formula	symmetry	method	K$_{0}$ [GPa]	experiment
MoO$_{3}$	R3c	r2SCAN+U	35	-
hexagonal MoTe$_{2}$	-	r2SCAN+rVV10	37	bulk modulus 39.41 GPa (powder, synchrotron X-ray diffraction in a diamond anvil cell)
V$_{3}$(PO$_{4}$)$_{2}$	R-3m	r2SCAN+U	159	-
monoclinic Nb$_{6}$C$_{5}$	-	DFT-r2SCAN	256	-
MgMo$_{3}$S$_{4}$	P-1	r2SCAN+rVV10	73	-
TiCu$_{3}$	P6$_{3}$/mmc	DFT-r2SCAN	136	-
CsSi3P3	C2/m	r2SCAN+rVV10	47	-
Ni$_{2}$FeTe$_{4}$	C2/m	DFT-r2SCAN	53	-
Y$_{3}$NiSb$_{3}$	P4/nmm	DFT-r2SCAN	71	-
MgPtZn$_{2}$	I4/mmm	DFT-r2SCAN	125	-
KNaSb$_{2}$S$_{4}$	C2	r2SCAN+rVV10	25	-
Pd$_{2}$PtAs$_{6}$	P2$_{1}$/c	r2SCAN+rVV10	138	-
RaSn$_{12}$Te$_{13}$	R-3	r2SCAN+rVV10	40	-
TaO	C2/m	DFT-r2SCAN	238	-
La2AlO4	I4/mmm	DFT-r2SCAN	176	-
Sc4SnO	C2/c	DFT-r2SCAN	81	-
Hf$_{5}$Sn$_{2}$B$_{8}$	P-6m2	DFT-PBEsol	183	-
CaMgSeS	R3m	r2SCAN+rVV10	65	-
Li$_{2}$SrS$_{2}$	Pnma	DFT-r2SCAN	47	-
PbHfO$_{3}$	P2$_{1}$/c	DFT-r2SCAN	50	PbHfO3 (orthorhombic perovskite, Pbam): bulk modulus 142 GPa
NiHg$_{3}$Pb	R-3m	DFT-r2SCAN	60	-
TiSiP$_{2}$TeO$_{12}$	P-1	r2SCAN+U+rVV10	62	-
Ni$_{3}$Rh$_{2}$CdGa$_{4}$Pb	P4/nmm	DFT-r2SCAN	126	-
NiTi$_{11}$O$_{24}$	C2/m	r2SCAN+U	229	-
Mo4CrGe3	I4/mcm	DFT-r2SCAN	208	-
HfNiPd$_{2}$	P6$_{3}$/mmc	DFT-r2SCAN	196	-
Ba$_{4}$Cu$_{5}$Ag	R3m	DFT-r2SCAN	27	-
BaPtAl	P-6m2	DFT-r2SCAN	58	-
InSn$_{2}$Se$_{2}$Br	P2$_{1}$/m	r2SCAN+rVV10	27	-
LuNiGa4	Cmcm	DFT-r2SCAN	103	-
Na2MgSnSi4O12	P2/c	DFT-r2SCAN	108	-
ZrWMoO$_{8}$	P2$_{1}$	r2SCAN+rVV10	77	-